First-principles data

According to r2SCAN+rVV10, Ba4Zr5O8N4 [I4/mmm] has a density of 6.16 g cm⁻³, a signed distance to the hull of all other phases (positive above) of -25 meV per atom and an energy of cohesion of 6.81 eV atom⁻¹. At the r2SCAN+U level, MnFeP2O7 [P1] shows an E_form of -2.3 eV atom⁻¹. Measurements on CrS (P63/mmc) find a volume of 14.81 Å³/atom (diffraction). According to r2SCANh, tetragonal CrS [P4/nmm] has a volume per atom of 20 A^3/atom. At the r2SCAN level, monoclinic FMnNaO₄S [C2/c] shows a density of 3.24 g cm⁻³, a signed distance to the hull of all other phases (positive above) of -5 meV per atom and an energy of cohesion of 4.50 eV atom⁻¹. At the r2SCAN level, orthorhombic BaI₂OSr [Ima2] shows a volume per atom of 34 A^3/atom. At the the RPA on formation and cohesion (on PBEsol's orbitals) level, hexagonal BCoTi [P6̄2m] (remark: from hcp Ti and ferromagnetic hcp Co) shows a RPA formation energy of -0.69 eV atom⁻¹. At the r2SCAN level, triclinic Ge₄K₂S₅Se₄ [P1] shows an E_form of -0.6 eV atom⁻¹. At the r2SCAN level, triclinic Br₄H₄N₂Se₄ [P1̄] shows a magnetization M of 0.0 μB/atom. At the PBE level, tetragonal B₄Ir₄La [P4₂/n] (no spin) shows an E_form of -0.6 eV atom⁻¹. At the r2SCAN level, orthorhombic AsFePb [Pmma] shows a volume per atom of 22 A^3/atom. When KCoO2 (P4/nmm) is measured, the volume is 14.36 Å³/atom (diffraction). According to PBE, KCoO2 [I-42d] has a volume per atom of 15 A^3/atom. At the r2SCAN level, Hf3Zr2FeSn3 [P63/mcm] shows a density of 10.05 g cm⁻³, a signed distance to the hull of all other phases (positive above) of 46 meV per atom, an energy of cohesion of 5.43 eV atom⁻¹ and a total DOS at the Fermi energy of 0.59 per eV per atom.